Simulation summary

UAs(110) in Pm3̄m, t_film = 7.3 Å by HSE06 hybrid DFT => magnetic moment per atom 1.48 μB per atom
Cs₂GeBr₆ in Fm3̄m, neutral antisite Br on the Ge sublattice, supercell of 36 atoms by PBEsol+D3(BJ) => net spin magnetization integrated over the cell 1 μB, largest on-site spin moment 0.369 μB
HfTeSe₄ in P2/m, 2D form, 2L by r2SCAN+D3(BJ) => calculated direct gap Eg,dir 1.174 eV
Ti₂GeSi₃(110) in Pmm2, t_film = 6.7 Å by r2SCAN meta-GGA => mean distance to the closest neighbouring atom 2.544 angstrom, film thickness t from the outermost nuclear positions 4.710 angstrom, minimum distance between any two atoms 2.454 angstrom
Y₄ScSe₄ in I4/m, substitutional Lu on the Y site, 1 out of 16 by GGA-PBEsol => electronic density of states near the Fermi level (within about 0.4 eV) 0.615 states/eV per atom
Y₂Ga₂Se in R3̄m by HSE06 hybrid DFT => electronic density of states near the Fermi level (within about 0.4 eV) 0.187 states/eV per atom
Ba₄SrInAl₅ in P6̄m2, substitutional Y on the Ba site (14-fold site), 1 out of 12 by PET-OMAD-S (machine-learned potential) => ΔE_sub -0.31 eV
orthorhombic AgAlO₂ by HSE06 hybrid DFT => calculated band gap 2.38 eV [lab value: band gap = 2.83 eV]
Nb₂Ir₂In in P4/mbm by PBEsol+DMFT => maximum PM-phase persistent d-shell moment 0.081 μB, maximum equal-time d-shell moment 1.720 μB, ratio of the quasiparticle effective mass to the band mass 1.069
Na₄LiSbO₅ in Cm by GGA-PBEsol => average volume per atom 12.8 Å^3/atom
Zr4TiC5 in I4/mmm, (110) surface, 6.9 Å film by GGA-PBEsol => E_vac − EF 3.94 eV
Ga₅Al₃As₄Sb₄ in Cm, neutral As vacancy (site 2 of 4), supercell of 32 atoms by HSE06 hybrid DFT => calculated energy separation between the highest filled and lowest empty states 0.000 eV